Calculated properties

According to GGA-PBEsol, MnFeGe2 (P4/mmm) (-0.75% biaxial strain in the (100) plane) has a density of states within about 0.2 eV of the Fermi level of 0.720 states/eV per atom, a mean Fermi velocity of 3.107 10⁵ m/s, a spin polarisation near the Fermi level of -38.28 %, a largest spin moment on one atom of 0.743 μB, an energy relative to the unstrained cell of 1.468 meV/atom and a mean in-plane stress, positive in tension of -2.605 GPa.
At the PET-OMat-S (machine-learned potential) level, Mg2Cd2SSe2Te (Amm2) shows a lowest optical phonon at the zone centre (negative if imaginary) of 33.78 cm⁻¹.
At the HSEsol level, Mg2YSbO6 (R3) (+2.4% [0001]/[1-100] shear strain) shows a calculated band gap of 5.23 eV.
At the PET-OMat-S (machine-learned potential) level, LuCo (Pm-3m) shows a bulk modulus of 99 GPa.
According to HSE06 hybrid DFT, Nb ((110) biaxial strain, ε_∥ = +1.6%, ε_⊥ = 0) has a density of states within about 0.2 eV of the Fermi level of 1.288 states/eV per atom, a mean Fermi velocity of 6.488 10⁵ m/s, an energy relative to the unstrained cell of 9.978 meV/atom and a mean in-plane stress, positive in tension of 5.846 GPa.
At the SevenNet-0+D3(BJ) (machine-learned potential) level, CdAl4Se7 (C2/c) shows a bulk modulus of 40 GPa.
According to DFT-LDA, Ta2MnPd9 (P4/mmm) has a density of states within about 0.4 eV of the Fermi level of 0.588 states/eV per atom, a spin polarisation near the Fermi level of -2.80 % and a largest spin moment on one atom of 4.006 μB.
According to rVV10, Zr3TaSe8 (R-3m) has a density of states within about 0.4 eV of the Fermi level of 0.343 states/eV per atom, a shear modulus (Hill average) of 16.20 GPa, a Young's modulus (Hill average) of 42.23 GPa, an elastic constant C11 of 106.8 GPa, an elastic constant C12 of 25.07 GPa and an elastic constant C13 of 12.69 GPa.
At the mBEEF level, In3Ga5As7Sb (Pm) shows a reflectance at 589 nm of 38.62 %, a refractive index at 589 nm of 4.038, a refractive index at 193 nm of 1.224 and an extinction coefficient at 193 nm of 2.457.
According to r2SCAN+D3(BJ), Pt5PdS12 (C2/m) (-0.8% uniaxial strain along [100]) (remark: doubtful) has a hole mass (harmonic mean over directions) of 0.970 m_e.
According to rev-vdW-DF2, BaClI (C2/m) has a density of 4.015 g/cm³, a mean distance to the nearest neighbour of 3.206 Å, a lattice constant a of 11.55 Å, a lattice constant b of 5.079 Å, a lattice constant c of 8.697 Å and a β of the conventional cell of 103.7 °. When BaClI (Pnma) is measured, the density is 4.6 g/cm³ (Eu-doped).
According to GGA-PBEsol, HgAsP (C2) has a lattice constant a of 6.994 Å, a lattice constant b of 5.534 Å, a lattice constant c of 6.856 Å, a density of 7.920 g/cm³, a mean distance to the nearest neighbour of 2.481 Å and a β of the conventional cell of 104.4 °.
At the r2SCAN+D3(BJ) level, C4H4Br2HgN2 (C2/c) shows a shear modulus (Hill average) of 5.20 GPa, a Young's modulus (Hill average) of 14.06 GPa, a Poisson's ratio (Hill average) of 0.350, a longitudinal speed of sound in a polycrystal of 2.387 km/s and a transverse speed of sound in a polycrystal of 1.146 km/s.
At the HSE06 hybrid DFT level, C4H12I4N2 (P-1) (at a pressure of 6 GPa) shows a calculated band gap of 2.46 eV.
According to GGA-PBEsol, CsRb2Ag3As2 (R-3m) (-1.5% biaxial strain in the (0001) plane) has a volume of 29.1 Å³ per atom.
According to HSE06 hybrid DFT, RaSrSTe (Cm) has a calculated band gap of 2.50 eV.
According to PET-MAD-S 1.6 (machine-learned potential), MgY3Ga2 (P4/mmm) has a shear modulus (Hill average) of 24.55 GPa, a Young's modulus (Hill average) of 64.13 GPa, an elastic constant C11 of 76.41 GPa, an elastic constant C12 of 46.73 GPa, an elastic constant C13 of 46.02 GPa and an elastic constant C33 of 67.32 GPa.
At the GGA-PBEsol level, Mn2Ga5 (P4/mbm) (biaxial ε_∥ = -3%, (001) plane) (remark: doubtful) shows an energy relative to the unstrained cell of 25.57 meV/atom.
At the r2SCAN meta-GGA level, MgAg2ZrSe4 (I-4) (at the lattice parameters of MgAg2TiSe4) shows a calculated smallest direct gap of 2.365 eV.
According to r2SCAN meta-GGA, rhombohedral Bi (R-3m) (biaxial ε_∥ = -2%, (10-10) plane) has a volume of 35.8 Å³ per atom. Experimentally, unstrained Bi (R-3m) has a volume of 35.38 Å³/atom (diffraction).
At the SCAN level, FrKAlAgCl6 (F-43m) (remark: doubtful) shows a hole mass (harmonic mean over directions) of 1.169 m_e.
At the vdW-DF level, NbW2S5Te (Cm) (biaxial ε_∥ = -1%, (010) plane) shows a density of states within about 0.2 eV of the Fermi level of 0.365 states/eV per atom.
According to BEEF-vdW, LaSb (P4/mmm) has a density of states within about 0.2 eV of the Fermi level of 0.752 states/eV per atom and a mean Fermi velocity of 3.141 10⁵ m/s.
According to HSEsol, ZrPt2S2Se4 (P3m1) has a calculated band gap of 0.48 eV.